Computed values

Compound & Space group & System & Theory & Remark & Atomic volume [Å³/atom] & measured \\
\hline
aluminum boride AlB$_2$ & P6/mmm & -1% uniaxial strain along [1-100] & r2SCAN+D3(BJ)-ATM & - & 8.3 & - \\
Al$_7$P$_2$As$_3$Bi$_2$ & R3m & - & SevenNet-0 (machine-learned potential) & - & 24.9 & - \\
LaSiNbO$_6$ & P-31c & - & PBEsol & - & 12.5 & - \\
intermetallic TaCo$_4$Au & F-43m & spins alternating (001) planes & r²SCAN & - & 12.6 & - \\
AlSbSe & P21/m & - & LDA & - & 27.8 & - \\
strontium magnesium hydride Sr$_2$MgH$_6$ & P-3m1 & - & M06-SX & - & 12.4 & - \\
tetragonal YNbO$_4$ & I4$_1$/a & +1% biaxial strain in the (001) plane & PET-MAD-S 1.6 (machine-learned potential) & - & 12.6 & unstrained YNbO4 (C2/c): volume 12.36 Å³/atom (diffraction) \\
Cu2MnCl4 & I-4 & - & r²SCAN & - & 22.1 & - \\
beta-CuCNS & R3m & -3% biaxial strain in the (10-10) plane & r²SCAN & - & 16.6 & unstrained CuCNS (Pbca): volume 16.53 Å³/atom (diffraction) \\
Be4ZnTe5 & I-4m2 & - & HSE06 & - & 23.6 & - \\
intermetallic Y$_2$TaNbPb$_2$ & P-4m2 & - & PET-MAD-S 1.6 (machine-learned potential) & - & 24.6 & - \\
sodium copper nitride Na$_5$CuN$_2$ & I4/mmm & -0.5% uniaxial strain along [001] & PBEsol & - & 22.8 & - \\
Nb$_3$SnS$_5$Se$_3$ & P3m1 & - & rev-vdW-DF2 & - & 21.1 & - \\
Na$_6$Si$_2$O$_7$ & C2/m & - & PBEsol & - & 14.2 & - \\
potassium ruthenium bismuth oxide KRuBi$_2$O$_6$ & R3 & -3.6% biaxial strain in the (0001) plane & GAM & doubtful & 16.7 & - \\
sodium tin molybdenum nitride Na$_2$SnMoN$_4$ & I-4 & - & HSE06 & - & 15.5 & - \\
intermetallic Ti$_4$Mo$_3$ & Cm & -1% biaxial strain in the (010) plane & PET-MAD-S 1.6 (machine-learned potential) & - & 16.3 & - \\
intermetallic Nb$_5$Pb & Cmmm & - & PBEsol & - & 18.3 & - \\
intermetallic FeGa$_4$Al & I4/mcm & +3% uniaxial strain along [110] & MACE-MPA-0 (machine-learned potential) & - & 15.7 & - \\
platinum silicide Pt$_4$Si$_5$ & I4/mmm & - & MACE-MPA-0 (machine-learned potential) & doubtful: it relaxed to a cell whose proportions differ from the given one's by over 8% & 14.6 & - \\
C$_{12}$H$_{12}$N$_2$Te$_2$ & P-1 & at 4 GPa & r2SCAN+D3(BJ) & - & 9.4 & C12H12N2Te2 (P-1) at ambient pressure: volume 11.63 Å³/atom (93 K, diffraction) \\
barium molybdenum vanadium oxide BaMoV$_2$O$_8$ & P-3m1 & - & PBEsol & - & 15.6 & - \\
intermetallic CoNi$_4$Al$_5$ & P3m1 & at 8 GPa & SevenNet-0 (machine-learned potential) & - & 12.5 & - \\
Al$_3$Se$_2$S & P3m1 & at 3 GPa & r2SCAN+D3(BJ) & - & 22.0 & - \\
Ba2HfOS3 & Immm & - & AM05 & - & 23.7 & - \\
C$_5$H$_9$NO$_6$S & P-1 & +3% uniaxial strain along [001] & rVV10 & - & 9.8 & unstrained C5H9NO6S (P-1): volume 10.08 Å³/atom (295 K, diffraction) \\
intermetallic AgInSn$_5$ & P4/mmm & - & PET-MAD-S 1.6 (machine-learned potential) & - & 27.1 & - \\
Sr$_2$LuSbO$_6$ & C2/m & - & PBEsol & - & 13.7 & - \\
NbMo$_3$Se$_6$Te$_2$ & P3m1 & - & rev-vdW-DF2 & - & 22.0 & - \\
O & P4$_2$/mnm & at 8 GPa & rev-vdW-DF2 & - & 11.5 & - \\
intermetallic BaRh$_3$Cd$_2$ & P6/mmm & - & AM05 & - & 20.0 & - \\
Fe2Pd7 & P-31m & - & PBEsol & - & 14.0 & - \\